We ran PET-OMat-S (machine-learned potential) on the Mn-Fe-Pt-Co compound MnFePtCo9 (space group P3m1, trigonal) (remark: without LO-TO splitting) and found that its ω_max(Γ) is 263 cm⁻¹.

We ran DFT (LDA) on half-Heusler MgAuSn and found that its average volume per atom is 21.3 Å^3/atom. When it is measured, the volume is 21.95 Å³/atom (diffraction).

We ran DFT-PBEsol on lithium manganese chloride (Li2MnCl4) (space group Cmmm, orthorhombic) and found that its largest atomic spin magnetic moment is 4.302 μ_B.

We ran HSE06@PBE on tungsten molybdenum oxide (WMoO6) (space group Pmm2, orthorhombic) and found that its calculated minimum direct band gap is 2.217 eV.

When the Ru-Pt compound RuPt (space group P4/mmm, tetragonal) is calculated with WC, the calculated band gap is 0.00 eV.

When Cd4S2SeTe (space group Pm) is calculated with DFT-r2SCAN, the calculated band gap is 0.71 eV.

We ran DFT-PBE on the Ti-Co-Cu-Al compound TiCoCuAl (space group P4mm, tetragonal) and found that its DOS within ~0.2 eV of E_F is 0.733 states/eV per atom, its Fermi-surface average of v_F is 2.810 10⁵ m/s, its Drude plasma energy ħω_p averaged over directions is 4.055 eV, its unscreened plasma energy in the basal plane is 4.314 eV, its Drude plasma energy ħω_p along the c axis is 3.478 eV and its ⟨ρλ⟩ (orientational average) is 11.42 10⁻¹⁶ Ω m².

We ran DFT-PBEsol on Sb3GaPAs3 (space group Pmm2, orthorhombic) and found that its calculated band gap is 0.00 eV.